DFT results

HgZn3Se4 (Pmn21) by the study of doping limits (r2SCAN+rVV10, against HSE06's band edges) -> n-type doping limit below the conduction-band bottom 0.067 eV, p-type doping limit above the valence-band top -0.43 eV
titanium nitride Ti₅N₄ (R-3m, rhombohedral), (10-17) surface by DFT-r2SCAN -> work function 3.09 eV
intermetallic WRh₇ (Fm-3m, cubic) by DFT-r2SCAN -> elongation of the equilibrium shape 1, flatness of the equilibrium shape 1, share of the equilibrium shape on its main form of face 56 %, mean surface energy of the equilibrium shape 2.50 J/m², formation energy of a 5 nm particle 0.166 eV per atom, sphericity of the equilibrium shape 0.95
potassium silver bismuth oxide KAgBi₂O₄ (C2, monoclinic), (10-1) surface by r2SCAN+rVV10 (remark: a learned potential puts a cut that couldn't be used 0.06 J/m² lower) -> semilocal ionisation energy 5.41 eV, semilocal electron affinity 3.97 eV
beta-tantalum oxynitride by the study of doping limits (r2SCAN+rVV10, against HSE06's band edges) -> n-type doping limit below the conduction-band bottom -0.35 eV, p-type doping limit above the valence-band top 1.99 eV
PbCd₇Be₈Ge₁₆P₃₂ (I-4, tetragonal) by HSEsol -> net moment 0.00 μB/atom
ruthenium niobium oxide RuNbO₄ (I4₁md, tetragonal) by DFT-r2SCAN -> bulk modulus 249 GPa
yttrium nickel gallium germanide Y₂Ni₄GaGe₃ (P-4m2, tetragonal) by r2SCAN+rVV10 -> volume 15.6 Å³/atom
niobium vanadium carbide Nb₂VC₂ (R-3m, rhombohedral) by DFT-r2SCAN -> density 7.20 g/cm³, energy above competing phases 86 meV/atom, cohesive energy 7.09 eV/atom, states at Fermi level 0.38 per eV per atom
Mg₂AsN₃ (Cmc2₁, orthorhombic) by DFT-HSE06 -> volume 11.9 Å³/atom
intermetallic Ho₅Tl₄ (P6₃/mcm, hexagonal), neutral point defect V_Tl, thallium chemical potential at its upper limit by DFT-PBEsol -> defect formation energy 1.03 eV
lithium cadmium tin telluride Li₂CdSnTe₄ (I-4, tetragonal) by r2SCAN+rVV10 -> shear modulus 11 GPa, Young's modulus 28 GPa
scandium sulfide Sc₃S₄ (I4/mmm, tetragonal) by DFT-r2SCAN -> volume 19.7 Å³/atom
zirconium niobium germanide Zr₃Nb₂Ge₃ (P6₃/mcm, hexagonal) by DFT-r2SCAN (remark: −3.11 eV on another face) -> adsorption energy of F by r2SCAN -2.608 eV
TiNi₄GeO₈ (F-43m, cubic), (100) surface by r2SCAN+U (remark: with the H2O split) -> adsorption energy of H2O on a metal or metalloid ion -1.85 eV, adsorption energy of CO on a metal or metalloid ion less that of H2O 1.23 eV
strontium gallium arsenide SrGaAs (Pnma, orthorhombic) by DFT-r2SCAN -> energy of formation -0.75 eV/atom
orthorhombic calcium zirconium oxide, (001) surface by DFT-r2SCAN -> ionization energy 6.13 eV
α-PbO2-type stannic oxide by an optimally tuned hybrid (PBE-based) -> tuned share of exact exchange at short range 25.0 %, spread of the Wannier function that it's tuned on 0.89 Å²
L11 PtPd (R-3m, rhombohedral), (02-21) surface by DFT-r2SCAN -> surface energy 1.81 J/m2
calcium thorium vanadium oxide CaThV₂O₈ (I-4m2, tetragonal) by the study of doping limits (r2SCAN, against HSE06's band edges) -> n-type doping limit below the conduction-band bottom 0.23 eV, p-type doping limit above the valence-band top 2.22 eV
ZrNi5B2 (C2/m) by DFT-r2SCAN -> calculated band gap 0.00 eV
Pr5CoSb2 (Pnma) by r2SCAN+rVV10 -> shear modulus 32 GPa, Young's modulus 80 GPa
hafnium copper germanide Hf₂CuGe₄ (Cmcm, orthorhombic) by DFT-r2SCAN -> density 10.05 g/cm³, energy above competing phases -7 meV/atom, cohesive energy 5.06 eV/atom, states at Fermi level 0.26 per eV per atom
intermetallic Li₂IrIn (F-43m, cubic) by DFT-PBEsol -> net moment 0.00 μB/atom
Be₈Si₈Sb₁₅Te (C2, monoclinic) by HSEsol -> net moment 0.00 μB/atom
lithium lead iodide (P2₁/m, monoclinic) by G0W0 from r2SCAN (with r2SCAN's spin-orbit coupling added) -> calculated least direct gap by G0W0 with spin-orbit coupling 3.46 eV, calculated excess of the least direct gap over the band gap by G0W0 with spin-orbit coupling 0.08 eV
barium copper telluride BaCuTe₂ (P4/nmm, tetragonal) by r2SCAN+rVV10 -> volume 30.5 Å³/atom
hexagonal gallium(III) nitride by DFT-HSE06 -> energy of formation -0.56 eV/atom; vs observed: formation enthalpy -160 kJ/mol (298 K, thermochemical tables)
LiBa2ReN4 (P21/m) by DFT-r2SCAN -> net moment 0.00 μB/atom
Ag₂SiSe₂S (Cmc2₁, orthorhombic) by r2SCAN+rVV10 -> net moment 0.00 μB/atom
CuSbTe (Pnma, orthorhombic) by DFT-r2SCAN -> shear modulus 23 GPa, Young's modulus 61 GPa
calcium nickel oxide Ca₂Ni₃O₈ (C2/m, monoclinic), face: (1 0 0) by r2SCAN+U -> share of the equilibrium shape on {100} 14 %